ytterbium silver mercury germanide (Yb3Ag2HgGe3) (Cm)
functional: SevenNet-l3i5 (machine-learned potential)
speed of sound (shear waves, polycrystal): 1.596 km/s
ΘD (elastic): 189.7 K

CsGeBiI6 (P-31m)
functional: MACE-MPA-0 (machine-learned potential)
speed of sound (shear waves, polycrystal): 0.741 km/s
ΘD (elastic): 67.01 K

lead tin mercury telluride (PbSn2HgTe4) (Imma), Imma order with 62% unlike pairs
functional: PET-OMat-S (machine-learned potential)
speed of sound (shear waves, polycrystal): 1.336 km/s
ΘD (elastic): 140.0 K

Mg-Zr-Ga compound MgZrGa6 (Cm)
functional: PET-OMAD-S (machine-learned potential)
speed of sound (shear waves, polycrystal): 2.060 km/s
ΘD (elastic): 268.7 K

PdPt3Si4 (Cc)
functional: PET-OMat-S (machine-learned potential)
speed of sound (shear waves, polycrystal): 2.394 km/s
ΘD (elastic): 322.3 K

indium gallium aluminum nitride (InGaAl5N7) (R3m)
functional: PBEsol
speed of sound (shear waves, polycrystal): 4.768 km/s
ΘD (elastic): 704.8 K

CuInSe2 (C2/m)
functional: PBEsol
speed of sound (shear waves, polycrystal): 1.849 km/s
ΘD (elastic): 227.2 K
measured: CuInSe2 (chalcopyrite, I-42d): Debye temperature 221.9 K; CuInSe2 (diamond-like, I-42d): transverse speed of sound 2.1 km/s (literature experiment)

Mg2CdZnS4 (Cm), Cm order
functional: PET-OMat-S (machine-learned potential)
speed of sound (shear waves, polycrystal): 2.598 km/s
ΘD (elastic): 304.8 K

Pd-Au-Cu-Sn compound Pd2AuCuSn4 (P-31m)
functional: MACE-MPA-0 (machine-learned potential)
speed of sound (shear waves, polycrystal): 1.506 km/s
ΘD (elastic): 182.9 K

Ti2Nb2WRu3 (I4mm)
functional: MACE-MPA-0 (machine-learned potential)
speed of sound (shear waves, polycrystal): 2.821 km/s
ΘD (elastic): 376.3 K

Y-Ti-Au compound YTiAu6 (P1), P1 order with 67% unlike pairs
functional: PET-OMat-S (machine-learned potential)
speed of sound (shear waves, polycrystal): 1.540 km/s
ΘD (elastic): 194.7 K

MnFe3Ni12 (P4/mmm), on the lattice of MnPd3Ni12
functional: r2SCAN
speed of sound (shear waves, polycrystal): 3.296 km/s
ΘD (elastic): 481.3 K

Ga2BP2As (I-4m2)
functional: r2SCAN
speed of sound (shear waves, polycrystal): 3.894 km/s
ΘD (elastic): 490.8 K

LaY3Si4 (Cm), Cm order with 44% unlike pairs
functional: PET-OMAD-S (machine-learned potential)
speed of sound (shear waves, polycrystal): 3.271 km/s
ΘD (elastic): 384.9 K

molybdenum ruthenium nickel silicide (Mo2RuNiSi2) (F-43m)
functional: MACE-MPA-0 (machine-learned potential)
speed of sound (shear waves, polycrystal): 2.833 km/s
ΘD (elastic): 380.3 K

magnesium copper silver iodide (MgCuAgI4) (Ama2)
functional: PET-OMat-S (machine-learned potential)
speed of sound (shear waves, polycrystal): 1.186 km/s
ΘD (elastic): 119.1 K

strontium copper manganese germanide (SrCuMnGe2) (F222), F222 order
functional: PET-OMat-S (machine-learned potential)
remark: not the ground state
speed of sound (shear waves, polycrystal): 2.554 km/s
ΘD (elastic): 313.0 K

Ag2ZnBr2I2 (P1)
functional: r2SCAN
speed of sound (shear waves, polycrystal): 1.069 km/s
ΘD (elastic): 111.6 K

Cu2ZnGeTe3Se (Amm2), Cm order with 42% unlike pairs
functional: SevenNet-l3i5 (machine-learned potential)
speed of sound (shear waves, polycrystal): 1.815 km/s
ΘD (elastic): 203.2 K

lead cadmium fluoride (PbCdF4) (C2/m), on the lattice of PbCuF4
functional: PBEsol
speed of sound (shear waves, polycrystal): 1.584 km/s
ΘD (elastic): 214.3 K

bismuth nickel gallium oxide (BiNi2GaO6) (R3)
functional: PBEsol
speed of sound (shear waves, polycrystal): 2.805 km/s
ΘD (elastic): 428.6 K

NbFeAs (P-62m)
functional: PBEsol
remark: not the ground state
speed of sound (shear waves, polycrystal): 3.253 km/s
ΘD (elastic): 453.2 K

Ba2PdS (Fd-3m)
functional: PET-OMat-S (machine-learned potential)
speed of sound (shear waves, polycrystal): 1.882 km/s
ΘD (elastic): 191.3 K

BeAg2SiS4 (C2), C2 order
functional: PET-OMAD-S (machine-learned potential)
speed of sound (shear waves, polycrystal): 1.914 km/s
ΘD (elastic): 242.3 K

BaPtO3 (Cmcm)
functional: r2SCAN
speed of sound (shear waves, polycrystal): 2.667 km/s
ΘD (elastic): 370.7 K

Mg-Ta-Co compound MgTaCo6 (P4/mmm)
functional: PBEsol
speed of sound (shear waves, polycrystal): 2.775 km/s
ΘD (elastic): 408.1 K

Co-Ag-Al compound Co4AgAl5 (P4/mmm)
functional: r2SCAN
speed of sound (shear waves, polycrystal): 3.689 km/s
ΘD (elastic): 529.1 K

CrN (I4/mmm)
functional: BEEF-vdW
speed of sound (shear waves, polycrystal): 5.006 km/s
ΘD (elastic): 795.4 K

Ba2Mg6Si2Ge (Cm)
functional: PET-OMat-S (machine-learned potential)
speed of sound (shear waves, polycrystal): 3.070 km/s
ΘD (elastic): 339.6 K

Ta-Co-Ni-Ga compound TaCoNiGa (P-42m)
functional: PET-OMat-S (machine-learned potential)
speed of sound (shear waves, polycrystal): 1.942 km/s
ΘD (elastic): 276.4 K

Ta2Mn4GeSi (P4/mmm)
functional: r2SCAN
remark: doubtful: it relaxed to a cell whose proportions differ from the given one's by over 8%
speed of sound (shear waves, polycrystal): 2.602 km/s
ΘD (elastic): 349.6 K

Sc4CSeS2 (Imma), Imma order with 62% unlike pairs
functional: PBEsol
speed of sound (shear waves, polycrystal): 4.228 km/s
ΘD (elastic): 545.6 K